Calculated properties

Sn₂VSe₆, 2D slab, biaxial strain ε_∥ = +3% by PBE => work function 5.77 eV
K₆NI₃ in Fm3̄m, no. 225 by r2SCANh => calculated band gap 0.63 eV
lonsdaleite elemental silicon, ε_biax = +2.4% in the (0001) plane by PBEsol => mean atomic volume 20.9 Å3/atom [experiment: unstrained Si (Fd-3m): volume 20.02 Å³/atom (diffraction)]
BiVSe₄ in P6̄m2, no. 187, biaxially strained by +1.5% in the (0001) plane, cell otherwise fixed by AM05 => DOS near E_F (about ±0.2 eV) 0.558 states/eV per atom, spin polarization near the Fermi level -10.90 %, largest local spin magnetic moment μ_spin 1.065 Bohr magnetons